{"formula": "C-type lutetium sesquioxide", "measured": "volume 14.04 Å³/atom (diffraction)", "xc": "AM05", "cell volume per atom [A^3/atom]": 13.9}
{"formula": "Heusler Ru2MnSi", "sg": "Fm-3m", "measured": "a = 5.887 Å (L21, 298 K)", "xc": "r2SCAN+D4", "a-axis length [Å]": 5.869}
{"formula": "MnPS3 (manganese thiophosphate)", "sg": "C2/m", "xc": "r2SCAN+D3", "remark": "D3 may have made this false", "cell volume per atom [A^3/atom]": 20.2}
{"formula": "rhombohedral antimony(III) iodide", "sg": "R-3", "measured": "volume 42.20 Å³/atom (diffraction)", "xc": "r2SCAN0", "cell volume per atom [A^3/atom]": 47.0}
{"formula": "Y3Sc2Al3O12", "sg": "Ia-3d", "measured": "a = 12.271 Å (garnet)", "xc": "HSE06+D3", "a-axis length [Å]": 12.222}
{"formula": "SnGa4Ba4Se12", "sg": "P-421c", "measured": "volume 28.69 Å³/atom (153 K, diffraction)", "xc": "r2SCAN", "cell volume per atom [A^3/atom]": 29.6}
{"formula": "hcp yttrium", "measured": "a = 3.65, c = 5.73 Å (hexagonal)", "xc": "PBEsol", "a-axis length [Å]": 3.599, "c lattice constant [Å]": 5.584}
{"formula": "Ti2LiO4 spinel", "xc": "LDA", "enthalpy of formation [eV per atom]": -3.19}
{"formula": "Rh2FeSn", "sg": "I4/mmm", "xc": "PET-OMat (a learned potential that was trained on PBE), at its own relaxed structure and not DFT's", "cell volume per atom [A^3/atom]": 15.2}
{"formula": "dhcp lanthanum metal", "sg": "P63/mmc", "xc": "r2SCAN+D3", "C33 [GPa]": 49.1, "C44 [GPa]": 12.1, "C66 [GPa]": 12.4}
{"formula": "fayalite (iron(II) orthosilicate)", "measured": "formation enthalpy -2.1903 eV/atom (fayalite, 298 K)", "xc": "rev-vdW-DF2", "enthalpy of formation [eV per atom]": -1.77}
{"formula": "scacchite (manganous chloride)", "measured": "a = 3.711, c = 17.59 Å (scacchite, 298 K, X-ray diffraction)", "xc": "AM05", "remark": "it relaxed far from the starting structure", "a-axis length [Å]": 3.664, "c lattice constant [Å]": 27.375}
{"formula": "γ-titanium monoaluminide", "sg": "P4/mmm", "xc": "PBEsol", "C33 [GPa]": 176, "C44 [GPa]": 120, "C66 [GPa]": 40.3}
{"formula": "Y-124 (Y-124)", "xc": "LAK", "enthalpy of formation [eV per atom]": -1.95}
{"formula": "rutile manganous fluoride", "sg": "P42/mnm", "measured": "shear modulus 31.65 GPa (rutile, 300 K, Hill average of single-crystal constants, pulse ultrasonic), Poisson's ratio 0.346 (rutile, 298 K, Hill average from single-crystal elastic constants, ultrasonic pulse), C11 105 GPa (single crystal, 200 K, ultrasonic velocity), C12 81.6 GPa (rutile, single crystal, ultrasonic light diffraction), C13 70.7 GPa (rutile, single crystal, 300 K, ultrasonic velocity)", "xc": "OFR2", "shear modulus (isotropic average) [GPa]": 26.0, "isotropic Young's modulus [GPa]": 71.7, "isotropic transverse contraction ratio": 0.376, "C11 [GPa]": 106, "C12 [GPa]": 90.1, "C13 [GPa]": 81.5}
{"formula": "Co3CeB2", "sg": "P6/mmm", "measured": "volume 11.23 Å³/atom (diffraction)", "xc": "HSEsol", "cell volume per atom [A^3/atom]": 10.9}
{"formula": "η-TiNi3", "sg": "P63/mmc", "measured": "formation enthalpy -175 kJ/mol (solution calorimetry in liquid Al)", "xc": "PET-OMATPES (a learned potential that was trained on r2SCAN), at its own relaxed structure and not DFT's", "enthalpy of formation [eV per atom]": -0.46}
{"formula": "PbPd3", "sg": "Pm-3m", "measured": "volume 16.16 Å³/atom (diffraction)", "xc": "r2SCAN", "cell volume per atom [A^3/atom]": 16.9}
{"formula": "sellaite (magnesium difluoride)", "measured": "band gap 12.0 eV", "xc": "optB86b-vdW", "calculated smallest direct band-gap energy E_g,dir [eV]": 7.03}
{"formula": "Pb2RbCl5", "sg": "P21/c", "xc": "RPBE", "enthalpy of formation [eV per atom]": -1.40}
{"formula": "CuAl2-type iron digermanide", "measured": "ordered moment 1.2 μB (tetragonal Al2Cu type, for Fe)", "xc": "HSE06+D3", "spin moment at the Fe site [Bohr magnetons]": 2.52}
{"formula": "BiRbGeS4", "sg": "P21/c", "measured": "volume 27.41 Å³/atom (153 K, diffraction)", "xc": "rev-vdW-DF2", "cell volume per atom [A^3/atom]": 27.1}
{"formula": "C14 Al2Hf", "sg": "P63/mmc", "xc": "LDA", "enthalpy of formation [eV per atom]": -0.46}
{"formula": "GdFeO3-type TiYO3", "measured": "highest zone-centre phonon 650 cm⁻¹ (single crystal, 80 K, polarized Raman scattering)", "xc": "PBEsol", "remark": "without LO-TO splitting", "highest optical phonon frequency at Γ [cm⁻¹]": 542}
{"formula": "α-manganous sulfide", "sg": "Fm-3m", "case": "single point on the r2SCAN geometry", "xc": "B3LYP", "calculated energy band gap [eV]": 2.98}
{"formula": "B1 gadolinium monoarsenide", "xc": "PBE+D3", "magnetic moment [μB/atom]": 3.50}
{"formula": "orthorhombic copper metagermanate", "xc": "PBE", "static dielectric constant ε_0": 7.8}
{"formula": "ZnCa2Si2O7", "sg": "P-421m", "measured": "a = 7.829, c = 5.014 Å (hardystonite)", "xc": "RPBE", "a-axis length [Å]": 7.989, "c lattice constant [Å]": 5.134}
{"formula": "magnetoplumbite (lead hexaferrite)", "xc": "B3LYP", "calculated smallest direct band-gap energy E_g,dir [eV]": 3.15}
{"formula": "Cu3SbSe3", "sg": "Pnma", "case": "single point on the r2SCAN geometry", "xc": "HISS", "calculated smallest direct band-gap energy E_g,dir [eV]": 1.84}
{"formula": "LuSi (lutetium monosilicide)", "sg": "Cmcm", "measured": "a = 4.15, c = 3.75 Å (on the paper's own axes)", "xc": "LDA", "a-axis length [Å]": 4.055, "lattice parameter b [Å]": 10.056, "c lattice constant [Å]": 3.689}
{"formula": "CuCrO2", "sg": "R-3m", "measured": "highest zone-centre phonon 702.7 cm⁻¹ (3-layer polytype, powder, Raman)", "xc": "RPBE", "remark": "without LO-TO splitting", "highest optical phonon frequency at Γ [cm⁻¹]": 628}